First-principles data

Q: What does DFT (PBEsol) give for fergusonite LaNbO4?
A: The bulk modulus B is 129 GPa.
Experimentally, it has a bulk modulus of 111 GPa.

Task: estimate the DFT (PBEsol) result for SnSiO4 in Cmmm.
Answer: formation enthalpy -2.1 eV atom⁻¹

Task: estimate the DFT (PBEsol) result for 2H-SiC in P63mc (started as wurtzite).
Answer: wavenumber of the lowest-lying optical phonon at the Brillouin zone centre (negative if imaginary) 253.3 cm⁻¹, average κ_L at 300 K 485.1 W/mK, in-plane (⊥ c) lattice thermal conductivity at 300 K 508.3 W/mK, c-axis component of the lattice thermal conductivity tensor at 300 K 438.5 W/mK and isotopically pure lattice thermal conductivity κ_pure at 300 K, averaged over x, y and z 549.2 W/mK
Measurements on SiC (4H, P63mc) find a thermal conductivity of 4.9 W/(cm K) (very high purity, lightly n-type) and a thermal conductivity of 345 W/(m K) (single crystal, along c, 300 K, semi-insulating). Measurements on SiC (6H, P63mc) find a thermal conductivity of 4.9 W/(cm K) (in the basal plane, 298 K).

Task: estimate the PBE0@PBE result for α-GeTe in R3m (+0.75% biaxial strain in the (0001) plane).
Answer: calculated minimum vertical band gap 1.547 eV

Q: What does DFT (PBEsol) give for MoAlN2 in P3m1?
A: The DOS near E_F (about ±0.2 eV) is 0.738 states/eV per atom, the avg. Fermi velocity v_F is 2.359 10⁵ m/s, the arithmetic mean of the Voigt and Reuss shear moduli is 78.41 GPa, the VRH Young's modulus is 210.8 GPa, the C11 is 304.7 GPa and the C12 is 149.0 GPa.

Task: estimate the MEAM (force field) result for rock-salt NbC in Fm-3m (+1.2% uniaxial strain along [110]) (remark: without LO-TO splitting).
Answer: highest-frequency Γ mode without LO–TO splitting 539 cm⁻¹
Experimentally, unstrained NbC (Fm-3m) has a zone-centre TO phonon of 17 THz (zone-centre optical mode, TO and LO not distinguished).

Q: What does r2SCAN meta-GGA give for A15 V3Si in Pm-3n?
A: The average volume per atom is 13 Å3/atom.
Experimentally, V3Si (Pm-3n) has a volume of 13.30 Å³/atom (diffraction).

Task: estimate the PBE+D4 result for NaInO2 in R-3m (-0.75% [0001] uniaxial strain).
Answer: total energy per atom referenced to zero strain 0.365 meV per atom and σ (uniaxial, tension positive) -0.973 GPa

Q: What does EAM (force field) give for hcp Al in P63/mmc?
A: The average volume per atom is 17 Å3/atom.
When Al (Fm-3m) is measured, the volume is 16.60 Å³/atom (diffraction).

Task: estimate the PET-OMAD-S (machine-learned potential) result for CsCl-type AuZn (remark: without LO-TO splitting).
Answer: highest-frequency Γ mode without LO–TO splitting 143 cm⁻¹

Q: What does GW (G₀W₀@PBEsol) give for w-BN in P63mc (-0.8% biaxial strain in the (11-20) plane)?
A: The calculated band gap is 6.7 eV.
Measurements on unstrained BN (hexagonal, P63/mmc) find a band gap of 5.97 eV (bulk).

Task: estimate the DFT (PBEsol) result for K8TeSe3 in Pm-3m.
Answer: crystal density 2.426 g/cm3, mean nearest-neighbour distance 3.335 Å, lattice parameter along the a axis 7.740 Å, average distance from Te to its 8 nearest neighbors 3.430 Å and average distance from Se to its 8 nearest neighbors 3.326 Å

Task: estimate the PBEsol+D3(BJ) result for rock-salt LaS.
Answer: bulk modulus B 99 GPa
When LaS (Fm-3m) is measured, the bulk modulus is 89 GPa (powder, synchrotron X-ray diffraction in a diamond anvil cell).

Task: estimate the DFT (PBEsol) result for BeZnS2 in P-4m2 (+1% [100] uniaxial strain).
Answer: bulk modulus B 87 GPa

Task: estimate the PET-OMat-S (machine-learned potential) result for Si3NbN4 in Pm-3m.
Answer: bulk modulus B 171 GPa

Task: estimate the r2SCAN meta-GGA result for A15 Zr3Sn in Pm-3n.
Answer: crystal density 7.281 g/cm3, mean nearest-neighbour distance 2.901 Å, lattice parameter along the a axis 5.636 Å and ⟨d_NN⟩ (Zr site, 14-fold coordination) 3.275 Å
Measurements on it find a = 5.63 Å (diffraction).

Q: What does DFT-LDA give for HfPdPb in F-43m?
A: The CBM effective mass is 0.48 m0.

Q: What does r2SCAN meta-GGA give for AlB3N4 in P-4m2 ((100) biaxial strain, ε = -0.75%)?
A: The calculated band gap is 3.8 eV.

Task: estimate the DFT (PBE) result for CdI2-type PdTe2 (pressure: 2 GPa).
Answer: average volume per atom 24 Å3/atom
In the lab, PdTe2 (P-3m1) at ambient pressure shows a volume of 23.90 Å³/atom (113 K, diffraction).

Task: estimate the WC result for clausthalite (PbSe) (-3% [001] uniaxial strain) (remark: doubtful: the gap is so narrow that the bands may be crossed or inverted).
Answer: calculated band gap 0.0 eV
In experiments on unstrained PbSe (cubic, Fm-3m), the band gap is 0.28 eV (direct).

Task: estimate the DFT (PBEsol) result for GeSiC2 in R3m ((11-20) biaxial strain, ε = -1.2%).
Answer: average volume per atom 11 Å3/atom

Task: estimate the HSE06 hybrid DFT result for GeSi3 in P-4m2 (+1.5% shear strain between [110] and [001]).
Answer: calculated band gap 1.0 eV

Q: What does DFT (PBE) give for zinc-blende SiGe in F-43m (-2.4% biaxial strain in the (001) plane)?
A: The average volume per atom is 21 Å3/atom.

Task: estimate the r2SCAN meta-GGA result for Mo2CSi in Pmm2.
Answer: average volume per atom 13 Å3/atom